First-principles data

Q: What does HSEsol give for BiTlF6 (space group R-3, no. 148)?
A: The theoretical energy gap is 3.85 eV.

Task: estimate the r2SCANh result for Mg2Sc2O5 (space group P63/mmc, no. 194) (uniaxially strained by -4.5% along [1-100]).
Answer: theoretical energy gap 4.18 eV

Task: estimate the rSCAN result for CaTlO6I (space group P312, no. 149).
Answer: theoretical energy gap 2.19 eV

Task: estimate the MS-PBEl result for HfRh5 (space group Cmmm, no. 65) (+3% biaxial strain parallel to (100), zero out-of-plane strain).
Answer: theoretical energy gap 0.00 eV

Task: estimate the r2SCAN meta-GGA result for Ca2NiO3F (space group P4/nmm, no. 129) (fixed Sr2NiO3F cell).
Answer: theoretical energy gap 0.00 eV

Task: estimate the revTPSS result for NbMoSeTe3 (space group P-6m2, no. 187).
Answer: theoretical energy gap 0.00 eV

Q: What does HSEsol give for bismuthinite (Bi2S3) (space group Pnma, no. 62)?
A: The theoretical energy gap is 1.93 eV.
Measurements on it find a band gap of 1.25 eV (orthorhombic).

Task: estimate the DFT (PBEsol) result for Li2MnSiSe4 (space group I-42m, no. 121) (+2.25% biaxial strain parallel to (001), zero out-of-plane strain).
Answer: theoretical energy gap 1.03 eV

Task: estimate the DFT (PBEsol) result for wurtzite ZnTe (space group P63mc).
Answer: theoretical energy gap 1.27 eV
As measured, ZnTe (P63mc) has a band gap of 2.3 eV (nanostructure, micro-photoluminescence of single nanowires at room temperature).

Task: estimate the OFR2 result for Sc6AsP2Sb3 (space group C2/m, no. 12).
Answer: theoretical energy gap 0.00 eV

Q: What does r2SCAN+D3(BJ) give for Sn3TeS3Se2 (space group P3m1)?
A: The theoretical energy gap is 0.00 eV.

Q: What does r2SCAN meta-GGA give for In5Ga3P4As4 (space group Cm)?
A: The theoretical energy gap is 0.67 eV.

Q: What does DFT-LDA give for LaYTa2O8 (space group P2)?
A: The theoretical energy gap is 3.87 eV.

Q: What does DD-RSH-CAM give for WMoO6 (space group R3m, no. 160)?
A: The theoretical energy gap is 4.07 eV.

Q: What does SCAN0 give for GaAsO4 (space group C2221, no. 20)?
A: The theoretical energy gap is 6.67 eV.

Q: What does DFT (PBEsol) give for In3GaAs4 (space group I4/mmm) (at 1 GPa)?
A: The theoretical energy gap is 0.00 eV.
Experimentally, In0.75Ga0.25As (alloy, F-43m) at ambient pressure has a band gap of 0.57 eV (12 K, band-to-band photoluminescence peak).

Task: estimate the r2SCAN+SOC result for BaIrPb (space group P4/nmm).
Answer: theoretical energy gap 0.00 eV

Task: estimate the revTPSS result for BaRuPF (space group P4/nmm, no. 129) (uniaxially strained by -1% along [100]).
Answer: theoretical energy gap 0.00 eV

Q: What does DFT (PBEsol) give for Fe7Co3PdNi3 (space group P4mm, no. 99) (sheared by +3.6% between the [001] and [100] axes)?
A: The theoretical energy gap is 0.00 eV.

Q: What does HSE06 hybrid DFT give for Nb4InAlC2 (space group P-6m2, no. 187) (fixed V4InAlC2 cell)?
A: The theoretical energy gap is 0.00 eV.

Q: What does HSE06 hybrid DFT give for CaPdAgSi2 (space group I-4m2)?
A: The theoretical energy gap is 0.00 eV.

Task: estimate the SG4 result for V6WFe (space group Amm2, no. 38).
Answer: theoretical energy gap 0.00 eV

Task: estimate the evGW0@r2SCAN result for zincblende SiSn ((111) biaxial strain, ε = +0.75%).
Answer: theoretical energy gap 0.95 eV

Task: estimate the r2SCAN meta-GGA result for Pt4AgPdPb2 (space group C2/m) (on the lattice of Pt4AgPdGe2).
Answer: theoretical energy gap 0.00 eV